Simulation summary

Calculations on Sn6Si3C (R3m) with DFT (r2SCAN) yield a theoretical bandgap of 0.00 eV.
With HISS, we obtain for gallium phosphate (GaPO$_4$) (#88) (at 6 GPa) a theoretical bandgap of 7.29 eV. Experiment gives GaPO4 (P3121) at ambient pressure a band gap of 7.1 eV.
Calculations on FeRh$_5$ (#123) (at 15 GPa) with PBEsol+DMFT (remark: not the ground state) yield a theoretical bandgap of 0.00 eV.
Calculations on Sr$_6$AsP$_2$At$_3$ (#12) (+2% uniaxial strain along [100], other dimensions held) with DFT (PBEsol) yield a theoretical bandgap of 1.47 eV.
With DFT (LDA), we obtain for Sc$_2$CaTe$_4$ (#97) (on the lattice of CaAl2Te4) a theoretical bandgap of 0.50 eV.
Calculations on FeSi2 (Cmce) (-1% biaxial strain in the (010) plane) with DSH yield a theoretical bandgap of 1.55 eV. In the lab, unstrained FeSi2 (beta (orthorhombic), Cmce) shows a band gap of 0.81 eV (single crystal, 4 K, optical transmission).
With DFT (PBEsol), we obtain for CrGeO$_4$ (#113) a theoretical bandgap of 0.00 eV.
With AM05, we obtain for NiCu$_2$ (#63) a theoretical bandgap of 0.00 eV.
With hybrid DFT (HSE06), we obtain for scheelite-type calcium tungstate a theoretical bandgap of 5.64 eV.
With hybrid DFT (HSE06), we obtain for BiIn$_2$NiPd (#156) a theoretical bandgap of 0.00 eV.
Calculations on AlBN$_2$ (#25) (at 6 GPa) with rev-vdW-DF2 yield a theoretical bandgap of 2.55 eV.
Calculations on strontium pyroniobate (Sr$_2$Nb$_2$O$_7$) (#12) with GW (G0W0@HSE06) yield a theoretical bandgap of 6.65 eV. When Sr2Nb2O7 (phase not stated) is measured, the band gap is 3.9 eV (indirect, with tail to 3.4 eV, photoelectrolysis quantum efficiency).